C6H15ClN2S (P-1): calculated and measured properties

Volume: calculated: r²SCAN+rVV10 9.09 Å³/atom | measured: 9.73 Å³/atom (292 K, diffraction)